| Compound | Space group | System | Theory | Remark | Result | measured |
|---|---|---|---|---|---|---|
| Na2ZrF6 (disodium hexafluorozirconate) | P-31m, trigonal | - | RPA@r2SCAN | - | enthalpy of formation -3.5 eV/atom | - |
| SrMnAs | P4/nmm | - | BEEF-vdW | not the ground state | enthalpy of formation -0.5 eV/atom | - |
| Sr-Ni-Cu-Ga compound SrNiCuGa | R3m, rhombohedral | - | BEEF-vdW | - | softest optical mode frequency at q = 0 (negative if unstable) 71.36 cm^-1 | - |
| Cd4SbAsCl2 | I-4, tetragonal | - | DFT-PBEsol | - | Voigt–Reuss–Hill shear modulus 6.67 GPa; Hill Young's modulus E_H 18.73 GPa; elastic tensor component C11 33.07 GPa; elastic tensor component C12 30.85 GPa; elastic tensor component C13 29.05 GPa | - |
| Cs-Ba-Sr-Bi compound Cs4BaSr3Bi4 | I-42m, tetragonal | - | DFT-PBEsol | - | enthalpy of formation -0.7 eV/atom | - |
| PdPtNi2GeSi | P4mm, tetragonal | - | rVV10 | - | atomic volume 14 Å³/atom | - |
| Ti2Nb2VN5 (titanium niobium vanadium nitride) | P3m1, trigonal | - | HISS | - | density of states within about 0.2 eV of the Fermi energy 0.370 states/eV per atom | - |
| InGa4As4Sb | R3m, rhombohedral | - | PET-OMAD-S (machine-learned potential) | - | softest optical mode frequency at q = 0 (negative if unstable) 28.97 cm^-1 | - |
| Hf2CuAs4 (hafnium copper arsenide) | P-4m2, tetragonal | - | DFT-PBEsol | - | density of states within about 0.2 eV of the Fermi energy 0.219 states/eV per atom; Voigt–Reuss–Hill shear modulus 54.97 GPa; Hill Young's modulus E_H 143.4 GPa; elastic tensor component C11 204.7 GPa; elastic tensor component C12 95.57 GPa; elastic tensor component C13 95.57 GPa | - |
| Bi3FeO (bismuth iron oxide) | Pm-3m, cubic | - | DFT (LDA) | not the ground state | atomic volume 22 Å³/atom | - |
| LiAlSnPbO6 | R3, rhombohedral | - | DFT (LDA) | doubtful: it includes the strain energy of another functional's geometry | enthalpy of formation -2.1 eV/atom | - |
| V-W-Ta compound V2WTa2 | R-3m, rhombohedral | cell parameters taken from V2WMo2 | OFR2 | - | calculated electronic band gap 0.0 eV | - |
| Co-Pt-Al compound CoPt3Al4 | R3, rhombohedral | pressure: 3 GPa | EAM (force field) | - | softest optical mode frequency at q = 0 (negative if unstable) 56.01 cm^-1 | - |
| Ti6O (titanium oxide) | P-31m, trigonal | uniaxially strained by +1% along [11-20] | HISS | - | atomic volume 15 Å³/atom | unstrained Ti6O (P-31m): volume = 15.43 Å³/atom (diffraction) |
| Ta3Pd2Zn | P4mm | - | MACE-MPA-0 (machine-learned potential) | - | Voigt–Reuss–Hill shear modulus 45.52 GPa; Hill Young's modulus E_H 125.6 GPa; elastic tensor component C11 253.3 GPa; elastic tensor component C12 121.6 GPa; elastic tensor component C13 143.4 GPa; elastic tensor component C33 249.2 GPa | - |
| Ti-Cu-Al compound TiCuAl | P4/nmm, tetragonal | - | MACE-MPA-0 (machine-learned potential) | - | elastic tensor component C44 97.83 GPa; ν_H 0.301; polycrystalline longitudinal sound velocity 6.336 km/s; S-wave velocity of the polycrystalline material 3.383 km/s; elastic Debye temperature θ_D 460.0 K | - |
| Zn2SnSiAs4 | I-42m, tetragonal | pressure: 1 GPa | MACE-MPA-0 (machine-learned potential) | without LO-TO splitting | maximum zone-center phonon frequency (no LO-TO splitting) 375 cm^-1 | - |
| Ba2Ta2O7 (barium tantalum oxide) | C2/m, monoclinic | - | mTASK | doubtful | electron band mass 1.81 m0 | - |
| Mg6SSe5 | C2/m, monoclinic | - | DFT (LDA) | - | atomic volume 19 Å³/atom | - |
| La3Zn3Si2Ge | R32 | - | hybrid DFT (HSE06) | - | B_0 78 GPa | - |
| Cu2ZnSnSe2Te2 | Fmm2 | - | hybrid DFT (HSE06) | doubtful | calculated electronic band gap 0.4 eV | - |
| La-Mg-Ga compound La4Mg3Ga | R-3m, rhombohedral | uniaxially strained by +1.5% along [1-100] | MACE-MPA-0 (machine-learned potential) | - | softest optical mode frequency at q = 0 (negative if unstable) 57.09 cm^-1 | - |
| CsRbK2Au2Sb2 | Pm, monoclinic | biaxially strained by -1% in the (001) plane | PBE0 | - | calculated electronic band gap 2.2 eV | - |
| GaAl4As3Bi2 | R3m, rhombohedral | - | hybrid DFT (HSE06) | - | calculated smallest direct gap 0.240 eV | - |